First-principles data

r2SCAN predicts that Ba1 Bi1 Cu1 in No. 194 has a lattice constant a of 4.704 Å and a lattice constant c of 9.659 Å. In the lab, it shows a = 4.726, c = 9.438 Å (diffraction).

r2SCAN+D3(BJ) gives iodine incorporated on the sulfur sublattice in P1 S2 Zr2 in No. 166 (1/14 substitution) a lattice constant a of 3.686 Å, a lattice constant c of 27.20 Å, a mean distance from the doped site to its 3 nearest neighbours of 2.952 Å and a change in volume per atom of 2.604 %.

PBEsol gives Ga1 Ir4 Mn3 in No. 47 (remark: doubtful) a lattice constant a of 3.563 Å, a lattice constant b of 3.850 Å and a lattice constant c of 7.700 Å.

r2SCAN predicts that antimony incorporated on the tantalum sublattice in Ba3 Na1 O6 Ta1 in No. 167 (1/4 substitution) has a lattice constant a of 10.29 Å, a lattice constant c of 11.94 Å, a mean distance from the doped site to its 6 nearest neighbours of 2.023 Å and a change in volume per atom of 0.011 %.

r2SCAN predicts that Al1 As2 B1 in No. 115 has a lattice constant a of 3.663 Å and a lattice constant c of 10.76 Å.

r2SCAN predicts that chlorine incorporated on the carbon sublattice in MAX-phase V2GaC (1/8 substitution) has a lattice constant a of 2.961 Å, a lattice constant c of 12.77 Å, a mean distance from the doped site to its 6 nearest neighbours of 2.174 Å and a change in volume per atom of 2.872 %.

r2SCAN predicts that Ir1 Mg1 O4 in No. 30 has a lattice constant a of 5.168 Å, a lattice constant b of 4.455 Å and a lattice constant c of 5.510 Å.

r2SCAN gives CrAs2 (chromium diarsenide) in No. 34 a lattice constant a of 5.407 Å, a lattice constant b of 6.356 Å and a lattice constant c of 3.098 Å.

r2SCAN gives Ga3Al4P7 in R3 a lattice constant a of 10.23 Å and a lattice constant c of 9.476 Å.

r2SCAN gives cesium incorporated on the potassium sublattice in ordered K0.5Na0.5C in No. 62 (1/8 substitution) a lattice constant a of 7.494 Å, a lattice constant b of 5.487 Å, a lattice constant c of 7.635 Å, a mean distance from the doped site to its 12 nearest neighbours of 3.360 Å and a change in volume per atom of 2.651 %.

r2SCAN gives cobalt incorporated on the gold sublattice in Au1 Pt3 in No. 221 (1/8 substitution) a lattice constant a of 3.971 Å, a mean distance from the doped site to its 12 nearest neighbours of 2.750 Å and a change in volume per atom of -1.063 %.

PBEsol predicts that tungsten incorporated on the plutonium sublattice in cubic Laves phase PuIr2 (1/8 substitution) has a lattice constant a of 7.437 Å, a mean distance from the doped site to its 16 nearest neighbours of 3.064 Å and a change in volume per atom of -1.657 %.

r2SCAN predicts that iodine incorporated on the tellurium sublattice (site 1 of 5) in Cd1 Hg5 Se1 Te5 in No. 1 (1/10 substitution) has a lattice constant a of 4.667 Å, a lattice constant b of 8.032 Å, a lattice constant c of 12.20 Å, a mean distance from the doped site to its 4 nearest neighbours of 3.208 Å and a change in volume per atom of 2.381 %.

r2SCAN+rVV10 gives Ge2Si3C5 in Imm2 a lattice constant a of 2.903 Å, a lattice constant b of 2.934 Å, a lattice constant c of 28.86 Å, a density of 3.912 g/cm³, a mean distance to the nearest neighbour of 1.872 Å and a mean spacing of the layers of 14.43 Å.

r2SCAN gives Hf substituting for Sr in SrAl4O7 in C2/c (1 in 4) a lattice constant a of 13.10 Å, a lattice constant b of 9.084 Å, a lattice constant c of 5.454 Å and a change in volume per atom of -1.191 %.

r2SCAN predicts that sulfur incorporated on the carbon sublattice (site 6 of 7) in 21R-carborundum (4.76% S doping) has a lattice constant a of 3.103 Å, a lattice constant c of 53.32 Å, a mean distance from the doped site to its 4 nearest neighbours of 2.229 Å and a change in volume per atom of 2.347 %.

HSE06 predicts that Bi1 Cl1 Mn1 S2 in No. 62 (remark: not the ground state) has a lattice constant a of 9.533 Å, a lattice constant b of 3.890 Å, a lattice constant c of 12.46 Å, a density of 5.225 g/cm³, a mean distance to the nearest neighbour of 2.562 Å and a shortest distance between two atoms of 2.554 Å. Experiment gives it a = 9.502, b = 3.88, c = 12.305 Å (diffraction, on the paper's own axes).

HSE06 predicts that B4 magnesium selenide has a lattice constant a of 4.229 Å and a lattice constant c of 6.814 Å. In the lab, it shows a = 4.145, c = 6.723 Å (hexagonal).

r2SCAN gives MgSnC2O6 in R-3 a lattice constant a of 4.903 Å and a lattice constant c of 16.44 Å.

r2SCAN predicts that ordered In0.5Ga0.25Al0.25As in No. 6 has a lattice constant a of 6.858 Å, a lattice constant b of 4.151 Å and a lattice constant c of 7.188 Å.

r2SCAN predicts that Fe1 Zr3 in No. 63 has a lattice constant a of 3.256 Å, a lattice constant b of 10.92 Å, a lattice constant c of 8.969 Å, a density of 6.863 g/cm³, a mean distance to the nearest neighbour of 2.575 Å and a mean distance from Zr to its 2 nearest neighbours of 2.579 Å. When Fe1 Zr3 (Cmcm) is measured, a = 3.321, b = 10.966, c = 8.825 Å (diffraction, on the paper's own axes).

r2SCAN predicts that palladium incorporated on the copper sublattice in 3R-copper indium oxide (1/7 substitution) has a lattice constant a of 3.297 Å, a lattice constant c of 17.59 Å, a mean distance from the doped site to its 2 nearest neighbours of 2.033 Å and a change in volume per atom of 0.338 %.

r2SCAN gives KCdSbCl6 in P312 a lattice constant a of 6.884 Å, a lattice constant c of 6.789 Å, a density of 2.896 g/cm³, a mean distance to the nearest neighbour of 2.703 Å and a shortest distance between two atoms of 2.643 Å.

r2SCAN+D3(BJ) gives cadmium incorporated on the zirconium sublattice in ZrS3 (zirconium trisulphide) in No. 11 (1/8 substitution) a lattice constant a of 5.165 Å, a lattice constant b of 3.664 Å, a lattice constant c of 9.094 Å, a mean distance from the doped site to its 8 nearest neighbours of 2.844 Å and a change in volume per atom of 2.157 %.